rhombohedral SrIn2O4 (No. 166)
functional: r²SCAN+D3(BJ)
calculated Eg^dir: 1.349 eV
measured: SrIn2O4 (Pnma): optical gap 3.8 eV (from a Tauc plot, at an unstated temperature, by diffuse reflectance, on a powder)